First-principles data

NaMnSb₄ in Pnma, #62 was studied in DFT-PBE, where its magnetic moment equals 0.47 μB per atom.

Within PBE+D3(BJ), 2H-tungsten diselenide (+0.8% biaxial strain in the (0001) plane) is found to have an elastic strain energy of 1.743 meV atom⁻¹ and a half-trace of the in-plane stress tensor (compression negative) of 1.808 GPa.

EuZrPd₄As₂ in R-3m, #166 (at 2 GPa) was studied in DFT-PBEsol, where its average volume per atom equals 17.5 Å^3/atom.

Within Stillinger-Weber (force field), zinc-blende HgSe in F-43m (+2.4% biaxial strain in the (111) plane, other dimensions held) is found to have an elastic strain energy of 11.54 meV atom⁻¹ and a half-trace of the in-plane stress tensor (compression negative) of 2.622 GPa.

Within PET-OMat-S (machine-learned potential), PdCu₂AuSn₂ in I4mm, #107 is found to have an elastic stiffness constant C44 of 24.52 GPa, a Voigt-Reuss-Hill Poisson ratio ν_VRH of 0.380, a polycrystalline longitudinal sound velocity of 3.492 km s⁻¹, a shear sound speed (polycrystalline) of 1.534 km s⁻¹ and a ΘD (elastic) of 196.9 K.

Within GFN1-xTB (tight binding), 3R-MoSSe (+1% uniaxial strain along [11-20]) is found to have an average volume per atom of 18.8 Å^3/atom.

Within DFT-PBE, LiPSe₂ in Cc, #9 is found to have a lattice constant a of 12.33 Å, a b of 5.569 Å, a unit-cell parameter c of 5.535 Å, a ρ_calc of 3.696 g/cm3, a mean NN distance of 2.399 Å and a conventional unit-cell parameter β of 112.2 deg.

HfSn₃Se₈ in I-42m, #121 (+1.5% biaxial strain in the (001) plane) was studied in DFT-PBEsol, where its lattice constant a equals 6.490 Å, its unit-cell parameter c equals 14.43 Å, its ρ_calc equals 6.374 g/cm3, its mean NN distance equals 2.661 Å, its smallest first-neighbour distance of selenium equals 2.613 Å and its longest Se bond length in the first coordination shell equals 3.133 Å.

MgCdO2 in P3m1 was studied in PBEsol+D3 (remark: doubtful: it includes the strain energy of another functional's geometry), where its enthalpy of formation equals -1.82 eV/atom.

Within DFT-PBEsol, BeCdSeS in Pmm2 is found to have an enthalpy of formation of -0.70 eV/atom.

InBP₂ in P-4m2, #115 was studied in DFT-PBE, where its lowest optical phonon frequency at Γ (imaginary shown as negative) equals 119.9 cm⁻¹.

B4 zinc oxide (-3% biaxial strain in the (0001) plane) was studied in DFT-PBEsol, where its average volume per atom equals 11.4 Å^3/atom. In experiments on unstrained ZnO (P63mc), the volume is 11.90 Å³/atom (293 K, diffraction).

Within DFT-PBEsol, VSnSe₄ in P-3m1, #164 (+2% uniaxial strain along [11-20]) is found to have a calculated band gap of 0.00 eV.

Within DFT-PBE, MgZnO₂ in P3m1, #156 (+2% uniaxial strain along [0001]) is found to have a calculated direct gap Eg,dir of 1.649 eV. In experiments on MgZnO2 (alloy, P63mc), the band gap is 4.5 eV (film).

Sc₂InGaSe₆ in R3, #146 (+2% biaxial strain in the (0001) plane) was studied in rVV10, where its calculated band gap equals 0.15 eV.

Within PBE+D4, InCu₇O₄ in C2/m, #12 is found to have an average electron effective mass of 0.16 m_0.